With HSE, we obtain for BaCu2O2 (I41/amd) (+1.5% biaxial strain in the (110) plane) a lattice constant a of 5.741 Å, a lattice constant c of 10.21 Å, a density of 5.851 g/cm³, a mean distance to the nearest neighbour of 2.011 Å, a shortest distance from O to its first shell of neighbours of 1.847 Å and a longest distance from O to its first shell of neighbours of 1.847 Å. Experimentally, unstrained BaCu2O2 (I41/amd) has a = 5.722, c = 10.064 Å (diffraction).

With r²SCAN, we obtain for Mg7CuO8 (R-3m, #166) a lattice constant a of 2.970 Å, a lattice constant c of 58.14 Å, a density of 4.056 g/cm³, a mean distance to the nearest neighbour of 2.095 Å, a shortest distance from O to its first shell of neighbours of 2.077 Å and a longest distance from O to its first shell of neighbours of 2.124 Å.

Calculations on FePt6Ni (P4/mmm, #123) (biaxially strained by +1% in the (001) plane) with GGA-PBEsol yield a lattice constant a of 3.878 Å, a lattice constant c of 7.565 Å, a density of 18.75 g/cm³, a mean distance to the nearest neighbour of 2.707 Å, a shortest distance from Fe to its first shell of neighbours of 2.705 Å and a longest distance from Fe to its first shell of neighbours of 2.742 Å.

With HSE06+D3, we obtain for C3H3BrN2O3 (P21/m) (+1% biaxial strain in the (100) plane) a lattice constant a of 6.778 Å, a lattice constant b of 6.452 Å, a lattice constant c of 7.105 Å, a density of 2.178 g/cm³, a mean distance to the nearest neighbour of 1.270 Å and a shortest distance from O to its first shell of neighbours of 1.221 Å.

Calculations on TiMoTaC3 (P3m1, #156) (at p = 8 GPa) with r²SCAN yield a lattice constant a of 3.080 Å, a lattice constant c of 7.531 Å, a density of 9.683 g/cm³, a mean distance to the nearest neighbour of 2.169 Å, a shortest distance from Ti to its first shell of neighbours of 2.145 Å and a longest distance from Ti to its first shell of neighbours of 2.181 Å.

Calculations on Sr2Sn3O8 (C2/m) with HSE yield a lattice constant a of 11.93 Å, a lattice constant b of 6.430 Å, a lattice constant c of 5.405 Å, a density of 5.633 g/cm³, a mean distance to the nearest neighbour of 2.119 Å and a β of the conventional cell of 110.4 °.

With r²SCAN, we obtain for BaCuPS4 (I-4) a lattice constant a of 6.804 Å, a lattice constant c of 7.926 Å, a density of 3.259 g/cm³ and a mean distance to the nearest neighbour of 2.246 Å.

Calculations on InWN3 (Pmc2_1, #26) (biaxially strained by +2% in the (001) plane) with GGA-PBEsol (remark: doubtful) yield a lattice constant a of 3.641 Å.

Calculations on Zr2TiPtS8 (P2/m) (+2.4% uniaxial strain along [010]) with HSE06+D3 yield a lattice constant a of 6.115 Å, a lattice constant b of 3.646 Å, a lattice constant c of 11.58 Å, a density of 4.387 g/cm³, a mean distance to the nearest neighbour of 2.471 Å and a shortest distance from Ti to its first shell of neighbours of 2.452 Å.

Calculations on anti-La2O3-type magnesium nitride (biaxially strained by -1.5% in the (11-20) plane) with HSE yield a lattice constant a of 3.383 Å, a lattice constant c of 5.560 Å, a density of 3.003 g/cm³, a mean distance to the nearest neighbour of 2.101 Å, a shortest distance from Mg to its first shell of neighbours of 2.038 Å and a longest distance from Mg to its first shell of neighbours of 2.409 Å. In the lab, unstrained Mg3N2 (Ia-3) shows a density of 2.71 g/cm³ (specific gravity).

Calculations on La2SnBr2 (R-3m, #166) (biaxially strained by -1% in the (0001) plane) with HSE06+D3 yield a lattice constant a of 4.502 Å, a lattice constant c of 30.66 Å, a density of 5.149 g/cm³, a mean distance to the nearest neighbour of 3.118 Å, a shortest distance from La to its first shell of neighbours of 3.102 Å and a longest distance from La to its first shell of neighbours of 3.184 Å.

With r²SCAN+rVV10, we obtain for ZrHfSe2Te2 (P2/m, #10) ([100] axis strained uniaxially by +1.5%) a lattice constant a of 6.690 Å, a lattice constant b of 3.866 Å, a lattice constant c of 6.683 Å, a density of 6.572 g/cm³, a mean distance to the nearest neighbour of 2.745 Å and a shortest distance from Zr to its first shell of neighbours of 2.701 Å.

With r²SCAN+D3(BJ), we obtain for Ca3Fe2O5Br2 (I4/mmm) (-1.5% biaxial strain in the (001) plane) a lattice constant a of 3.798 Å, a lattice constant c of 25.43 Å, a density of 4.271 g/cm³, a mean distance to the nearest neighbour of 2.242 Å, a shortest distance from O to its first shell of neighbours of 1.911 Å and a longest distance from O to its first shell of neighbours of 1.915 Å.

Calculations on Pb2Cd3SnSe6 (P3m1, #156) with r²SCAN yield a lattice constant a of 4.173 Å, a lattice constant c of 20.49 Å, a density of 7.225 g/cm³ and a mean distance to the nearest neighbour of 2.937 Å.

Calculations on Sr2Mo2CP2 (C2/m, #12) (biaxially strained by +2% in the (100) plane) with r²SCAN yield a lattice constant a of 11.54 Å, a lattice constant b of 3.988 Å, a lattice constant c of 7.458 Å, a density of 5.074 g/cm³, a mean distance to the nearest neighbour of 2.355 Å and a shortest distance from Sr to its first shell of neighbours of 2.871 Å.

With r²SCAN, we obtain for molybdenum phosphide (P6_3/mmc, #194) (biaxially strained by +1% in the (0001) plane) a lattice constant a of 3.262 Å, a lattice constant c of 6.359 Å, a density of 7.192 g/cm³, a mean distance to the nearest neighbour of 2.465 Å, a shortest distance from Mo to its first shell of neighbours of 2.465 Å and a longest distance from Mo to its first shell of neighbours of 2.465 Å. Experiment gives unstrained MoP (P-6m2) a density of 7.5 g/cm³.